Calculated properties

- LaYAl₂O₆ in I4̄2m, +1.6% uniaxial strain along [100]: GGA-PBE energy difference ΔE with respect to the unstrained lattice 2.190 meV atom⁻¹, σ_uniaxial (tensile > 0) 4.259 GPa
- RuCo2NiSi8 in R3m: SevenNet-0 (machine-learned potential) cell volume per atom 13.5 Å^3/atom
- BaSrZrTiO₆ in Pmmm, at 8 GPa: rigid-ion Morse (force field) cell volume per atom 12.9 Å^3/atom
- cubic BaZrO₃, +2.25% uniaxial strain along [001]: GGA-PBE electron effective mass 0.51 m_0
- ZrSi₂N₄ in R3m, +2.4% biaxial strain in the (0001) plane: r²SCAN computed energy gap 2.69 eV
- AuTeI in P21/c: PBE+D3(BJ) lattice parameter a 7.042 Å, unit-cell parameter b 7.549 Å, cell parameter along the c axis 7.422 Å, mass density 7.891 g/cm^3, mean distance to the closest neighbouring atom 2.679 Å, β (conventional cell) 105.6 °; vs observed: a = 7.313, b = 7.624, c = 7.255 Å (crystal structure determination, on the paper's own axes)
- CdCu₂O₃ in P3m1: GGA-PBE E_form -0.52 eV/atom
- TaNi₃GeSi₃ in Pm, +1.5% biaxial strain in the (001) plane: GGA-PBE cell volume per atom 13.9 Å^3/atom